Calculated properties

r2SCAN+D4 gives alpha-glycine (C2H5O2N) (space group P21/c) a calculated band gap of 5.5 eV. Boltzmann equation in PET-MAD, on a structure that the potential relaxed and DFT didn't predicts that ScNiP (scandium nickel phosphide) (space group F$\bar{4}$3m) (temperature: 300) has a mean lattice thermal conductivity at 300 K by the Boltzmann equation in a learned potential of 8.23 W/(m K), a lattice thermal conductivity in its best direction at 300 K by the Boltzmann equation in a learned potential of 8.23 W/(m K), a lattice thermal conductivity in its worst direction at 300 K by the Boltzmann equation in a learned potential of 8.23 W/(m K), a ratio of the best direction's lattice thermal conductivity to the worst's at 300 K by the Boltzmann equation in a learned potential of 1.00, a mean lattice thermal conductivity with one isotope of each element at 300 K by the Boltzmann equation in a learned potential of 8.32 W/(m K) and a mean width of the phonons, as a share of their frequency, at 300 K by the Boltzmann equation in a learned potential of 1.3 %. r²SCAN gives NaMg$_2$Pt$_2$ intermetallic (space group I4/mmm) a formation energy of -0.5 eV/atom. r²SCAN predicts that NaLi$_2$AlAs$_2$ (sodium lithium aluminum arsenide) (space group I$\bar{4}$2d) has a density of 2.99 g/cm³, an energy above competing phases of 37 meV/atom and a cohesive energy of 2.99 eV/atom. r2SCAN+rVV10 gives ordered Sc$_{0.5}$Ga$_{0.5}$N (space group Pmc2$_1$) (remark: without LO-TO splitting) a highest zone-center phonon frequency of 678 cm-1. r2SCAN+rVV10 predicts that Ca2ZnGa2 (space group Cmcm) has a calculated band gap of 0.0 eV. r²SCAN predicts that Na3Hg6Sn4F23 (space group Cm) has a formation energy of -2.3 eV/atom. r²SCAN predicts that Ni$_2$BeH$_2$ (nickel beryllium hydride) (space group I4/mmm) has a net magnetic moment of 0.0 μB/atom. r2SCAN+rVV10 predicts that CsGeI3 (space group Cmc21) has a density of 4.63 g/cm³ and a cohesive energy of 2.77 eV/atom. r²SCAN gives KNaTi$_2$O$_5$ (potassium sodium titanium oxide) (space group Cm) a volume of 15 Å³/atom. r2SCAN+rVV10 predicts that AcBO3 (space group R3m) has a lowest optical vibration of 178 cm⁻¹, a highest vibration at Γ, with the longitudinal shift of 1375 cm⁻¹, a total width of the hyperbolic ranges of 204 cm⁻¹ and a lowest polar vibration of 185 cm⁻¹. r²SCAN gives zinc acetylide (ZnC$_2$) (space group P$\bar{3}$m1) (wavelength: 633, thickness: 10) a chroma C* of 17, a share of sunlight that a flat surface absorbs of 50 %, a transmittance of daylight through a film 10 nm thick of 50 %, a width of the hyperbolic range of photon energy of 1.11 eV and a contrast of the reflectance between polarisations at 633 nm of 9 points. PBEsol, fully quasi-harmonic predicts that Ti$_2$TcAl intermetallic (space group Fm$\bar{3}$m) has a mean linear thermal expansion at 300 K in the full quasi-harmonic approximation by PBEsol of 8.7 10⁻⁶/K. HSE06+D3 predicts that GaSeBr (space group Pnnm) has a calculated band gap of 3.2 eV. r²SCAN gives Li4AgB4 (space group P-3m1) a formation energy of -0.2 eV/atom. GGA-PBEsol gives LiMgIrZn intermetallic (space group F$\bar{4}$3m) a density of 8.42 g/cm³ and a states at Fermi level of 0.29 per eV per atom. r²SCAN gives La$_3$RhIr$_2$Sn$_3$ intermetallic (space group P$\bar{6}$2m) a net magnetic moment of 0.0 μB/atom. r²SCAN gives sodium germanide (NaGe) (space group Cmcm) a calculated band gap of 0.0 eV. When K2GeF6 (P-3m1) is measured, the formation enthalpy is -2603 kJ/mol (298 K). r²SCAN gives trigonal potassium hexafluorogermanate a formation energy of -3.0 eV/atom. r²SCAN predicts that Rb$_2$BiF$_5$ (rubidium bismuth fluoride) (space group P4mm) has a volume of 26 Å³/atom. GGA-PBEsol predicts that LiMgGa2 (space group P4/mmm) has a phonon-limited resistivity at 300 K of 7 μΩ cm. r2SCAN+rVV10 predicts that ordered BaZr$_{0.5}$Ti$_{0.5}$S$_3$ (space group I4) has a net magnetic moment of 0.0 μB/atom. r2SCAN, harmonic predicts that RbPdTlP$_2$ (rubidium palladium thallium phosphide) (space group Cmcm) (element: Rb) has a lowest optical phonon at Γ (negative if imaginary) by r2SCAN of 18 cm⁻¹, a highest phonon at Γ without the LO shift by r2SCAN of 500 cm⁻¹, a lowest phonon among the waves that double the cell (negative if imaginary) by r2SCAN of 8 cm⁻¹, a most imaginary phonon (negative, or 0 if there is none) by r2SCAN of 0 cm⁻¹, a top of the phonon spectrum by r2SCAN of 500 cm⁻¹ and a mean phonon frequency by r2SCAN of 137 cm⁻¹. GGA-PBEsol gives Tb$_2$Ca$_3$Si$_3$O$_{12}$ (space group Ia$\bar{3}$d) (remark: 4f levels left out) a calculated band gap of 3.8 eV. r²SCAN gives MgPdSe (magnesium palladium selenide) (space group F$\bar{4}$3m) a density of 6.09 g/cm³, an energy above competing phases of 269 meV/atom, a cohesive energy of 3.50 eV/atom and a states at Fermi level of 0.09 per eV per atom. GGA-PBEsol gives LiCu3S (space group P4/nmm) a spin polarisation of the current, negative for the minority spin of 0.0 % and a difference between the highest and the lowest plasma frequency of 2.84 eV. PBEsol, Reuss's bound at 300 K gives Zr3Sn (space group Cmcm) a Reuss bulk modulus at 300 K by PBEsol of 105.5 GPa. r2SCAN with independent particles and HSE06's gap, where absorption reaches 1 per μm gives InCuBaSe3 (space group Cmcm) (gap: HSE06, wavelength: 589, thickness: 500) a photon energy at which absorption reaches 1 per μm of 0.91 eV. r2SCAN+U gives Li4Co3Ti2O9 (space group C2/m) a volume of 9 Å³/atom. As measured, Rb2CrO4 (Pnma) has a volume of 18.45 Å³/atom (293 K, diffraction). r2SCAN+rVV10 gives Rb2CrO4 (space group Pnma) a volume of 18 Å³/atom. r²SCAN gives Lu$_2$YCu intermetallic (space group P4/mmm) a highest vibration at Γ, without the longitudinal shift of 130 cm⁻¹, a lowest optical vibration of 67 cm⁻¹ and a frequency of Y in step with its own copies of 84 cm⁻¹. r2SCAN+rVV10 gives KBe$_2$Sb$_2$ (potassium beryllium antimonide) (space group I4/mmm) a formation energy of -0.2 eV/atom.